We ran PBE on VCr2C2 [Cmcm] and found that its density is 6.44 g/cm³, its energy above competing phases is 84 meV/atom, its cohesive energy is 6.07 eV/atom and its states at Fermi level is 0.76 per eV per atom.

When G-La2Si2O7 [P21/c] is calculated with DD-r2SCANH with spin-orbit coupling, the excess of the least direct gap over the band gap by DD-r2SCANH is 0.00 eV.

When Na4BaO3 [P3m1] is calculated with r2SCAN, the magnetic moment is 0.00 μB per atom.

We ran r2SCAN on Mn2RuPt [Fm-3m] and found that its density is 11.90 g/cm³ and its cohesive energy is 4.98 eV/atom.

We ran PBE on BrCuO$_{2}$Sr$_{2}$ [R-3m] and found that its density is 4.25 g/cm³, its energy above competing phases is -40 meV/atom and its cohesive energy is 4.48 eV/atom.

We ran r2SCAN+rVV10 on CrNaS$_{6}$Sn$_{2}$ [P-31m] and found that its largest atomic moment is 2.72 μB, its magnetisation is 0.00 T and its lead of parallel spins over the best other order is -30.2 meV per magnetic atom.

We ran PBE on rhombohedral neodymium aluminum oxide and found that its density is 6.68 g/cm³ and its energy above competing phases is -29 meV/atom. Experimentally, NdAlO3 (R-3c) has a density of 7030 kg/m³, or 7.03 g/cm³.

When barium hydride nitride [R-3m] is calculated with HSE06, the theoretical band gap is 1.98 eV.

When Be$_{2}$Fe$_{5}$P [Fmmm] is calculated with r2SCAN, the formation energy is -0.17 eV per atom.

We ran r2SCANh on CaMg3S4 [Pmn21] and found that its formation energy is -1.80 eV per atom.

We ran r2SCAN on Au$_{2}$Mn$_{6}$Pd [Fmmm] and found that its volume is 15.4 Å³ per atom.

We ran HSE06 on Nb$_{3}$O$_{10}$Ra$_{2}$Rb [P4/mmm] and found that its theoretical band gap is 2.93 eV.

We ran PBE on Cl$_{3}$NaV [Cmcm] and found that its formation energy is -1.40 eV per atom.

We ran HSE06 on bismuth thiochloride [Pnma] and found that its theoretical band gap is 2.68 eV. Experimentally, it has a band gap of 1.89 eV (experimental value quoted from Springer Materials).

We ran r2SCAN on Ba$_{5}$Bi$_{2}$Cl$_{2}$O$_{9}$ [R32] and found that its formation energy is -2.28 eV per atom.

When F$_{7}$PaRb$_{2}$ [C2/c] is calculated with HSE06, the theoretical band gap is 6.40 eV.

We ran r2SCAN on Co2FeGa [Fm-3m] and found that its shear modulus is 105 GPa and its Young's modulus is 269 GPa.

When N$_{2}$P [Pa-3] is calculated with PBE, the magnetic moment is 0.00 μB per atom.

When Ca$_{3}$Ga$_{4}$Ni$_{4}$ [I-43m] is calculated with r2SCAN, the magnetic moment is 0.00 μB per atom.

When CaB2O4 [Ama2] is calculated with r2SCAN, the density is 3.32 g/cm³, the energy above competing phases is 44 meV/atom and the cohesive energy is 6.58 eV/atom. Experimentally, CaB2O4 (calciborite, Pccn) has a density of 2.878 g/cm³.

We ran HSE06 on Gd4C2H2Se [R-3m] and found that its theoretical least direct gap is 0.79 eV and its density is 7.75 g/cm³.

When C$_{2}$MnU [Pnma] is calculated with PBE, the density is 11.57 g/cm³, the energy above competing phases is 86 meV/atom, the cohesive energy is 6.61 eV/atom and the states at Fermi level is 1.01 per eV per atom.

When Ba$_{2}$BiN$_{2}$Ta [P2$_{1}$/m] (no spin) is calculated with r2SCAN+rVV10, the theoretical least direct gap is 1.24 eV.

When EuPS$_{3}$ [P2$_{1}$/c] is calculated with r2SCAN, the largest atomic moment is 6.86 μB, the magnetisation is 0.70 T and the lead of parallel spins over the best other order is 1 meV per magnetic atom.